According to HSE06, InPSnS in R3m has a density of states within about 0.2 eV of the Fermi level of 0.120 states/eV per atom.

At the LDA level, FeAu5 in Cmmm (on the lattice of PdAu5) shows a density of states within about 0.2 eV of the Fermi level of 1.074 states/eV per atom, a spin polarisation near the Fermi level of -72.80 % and a largest spin moment on one atom of 3.022 μB.

At the HSE06 level, AlTa in Cmcm shows a density of states within about 0.2 eV of the Fermi level of 0.329 states/eV per atom and a mean Fermi velocity of 6.508 10⁵ m/s.

At the WC level, InAu₂Y₃ in P4/mmm shows a density of states within about 0.2 eV of the Fermi level of 0.665 states/eV per atom, a shear modulus (Hill average) of 33.21 GPa, a Young's modulus (Hill average) of 88.40 GPa, an elastic constant C11 of 120.2 GPa, an elastic constant C12 of 69.36 GPa and an elastic constant C13 of 74.47 GPa.

At the vdW-DF-C09 level, VTi₄ in I4/m shows a density of states within about 0.2 eV of the Fermi level of 1.929 states/eV per atom.

According to r2SCAN, Ta2W3C5 in Amm2 has a density of states within about 0.2 eV of the Fermi level of 0.500 states/eV per atom.

At the optB88-vdW level, ZnCuIr₂ in P4mm (+1.5% uniaxial strain along [100], other dimensions held) shows a density of states within about 0.2 eV of the Fermi level of 0.774 states/eV per atom, a mean Fermi velocity of 3.345 10⁵ m/s, an energy relative to the unstrained cell of 3.539 meV/atom and a uniaxial stress, positive in tension of 5.070 GPa.

According to PBEsol, NiV₅ in P2/m (+0.5% biaxial strain in the (001) plane) (remark: doubtful: it relaxed to a cell whose proportions differ from the given one's by over 8%) has a density of states within about 0.2 eV of the Fermi level of 1.222 states/eV per atom, an energy relative to the unstrained cell of 0.571 meV/atom and a mean in-plane stress, positive in tension of 1.329 GPa.

According to PBEsol, Pb₄CGe₃ in P4̄m2 (+3% biaxial strain in the (001) plane, other dimensions held) has a density of states within about 0.2 eV of the Fermi level of 0.279 states/eV per atom, an energy relative to the unstrained cell of 15.64 meV/atom and a mean in-plane stress, positive in tension of 2.787 GPa.

In the lab, unstrained MnAlGe (P4/nmm) shows an ordered moment of 1.4 μB (powder, for Mn, neutron diffraction). According to LDA, Cu2Sb-type manganese aluminum germanide (+1% biaxial strain in the (110) plane) has a density of states within about 0.2 eV of the Fermi level of 0.557 states/eV per atom, a spin polarisation near the Fermi level of -17.70 %, a largest spin moment on one atom of 2.138 μB, an energy relative to the unstrained cell of 2.142 meV/atom and a mean in-plane stress, positive in tension of 2.780 GPa.

At the HSE06 level, NbO (niobium monoxide) in Pm3̄m (at 2.5 GPa) shows a density of states within about 0.2 eV of the Fermi level of 0.254 states/eV per atom.

At the PBEsol level, Al₂GaN₂As in I4̄m2 shows a density of states within about 0.2 eV of the Fermi level of 0.147 states/eV per atom, a shear modulus (Hill average) of 56.11 GPa, a Young's modulus (Hill average) of 147.5 GPa, an elastic constant C11 of 194.7 GPa, an elastic constant C12 of 90.87 GPa and an elastic constant C13 of 111.0 GPa.

According to r2SCAN, Al₃Ni₄Hf in P4/mmm has a density of states within about 0.2 eV of the Fermi level of 0.458 states/eV per atom.

According to OFR2, TaMo5Rh2 in P-4m2 (remark: doubtful) has a density of states within about 0.2 eV of the Fermi level of 1.160 states/eV per atom.

At the r2SCAN level, SnNi₂Rh in P4/mmm shows a density of states within about 0.2 eV of the Fermi level of 0.577 states/eV per atom, a mean Fermi velocity of 2.991 10⁵ m/s, a spin polarisation near the Fermi level of -35.71 % and a largest spin moment on one atom of 0.491 μB.

According to SCAN+rVV10, antiperovskite AlLu₃C has a density of states within about 0.2 eV of the Fermi level of 0.131 states/eV per atom.

According to HSE06, Ga₃ZnBa in I4mm has a density of states within about 0.2 eV of the Fermi level of 0.315 states/eV per atom, a shear modulus (Hill average) of 34.48 GPa, a Young's modulus (Hill average) of 83.81 GPa, an elastic constant C11 of 86.35 GPa, an elastic constant C12 of 19.59 GPa and an elastic constant C13 of 36.68 GPa.

At the r2SCAN+SOC level, AgCuNb in P6₃/mmc shows a density of states within about 0.2 eV of the Fermi level of 0.305 states/eV per atom.

At the LDA level, SrIrZn2 in R3m (-3% biaxial strain in the (0001) plane) shows a density of states within about 0.2 eV of the Fermi level of 0.434 states/eV per atom and a mean Fermi velocity of 4.150 10⁵ m/s.

At the PBEsol level, Nb3Mo2Pd in P4/mmm shows a density of states within about 0.2 eV of the Fermi level of 0.889 states/eV per atom, a shear modulus (Hill average) of 63.32 GPa, a Young's modulus (Hill average) of 173.2 GPa, an elastic constant C11 of 356.5 GPa, an elastic constant C12 of 163.5 GPa and an elastic constant C13 of 150.4 GPa.

According to HSE06, CsCl-type cobalt monosilicide (+1% uniaxial strain along [001]) has a density of states within about 0.2 eV of the Fermi level of 0.100 states/eV per atom, a spin polarisation near the Fermi level of 47.37 %, a largest spin moment on one atom of 1.079 μB, an energy relative to the unstrained cell of 0.440 meV/atom and a uniaxial stress, positive in tension of 1.671 GPa.

At the LAK level, B2 iron monosilicide (-2% biaxial strain in the (111) plane) shows a density of states within about 0.2 eV of the Fermi level of 0.202 states/eV per atom, a mean Fermi velocity of 1.446 10⁵ m/s, an energy relative to the unstrained cell of 12.20 meV/atom and a mean in-plane stress, positive in tension of -9.894 GPa.

According to PBEsol+SOC, WC-type ZrSe has a density of states within about 0.2 eV of the Fermi level of 0.111 states/eV per atom.

According to PBEsol+U, GaLa₃C in Pm3̄m has a density of states within about 0.2 eV of the Fermi level of 0.783 states/eV per atom.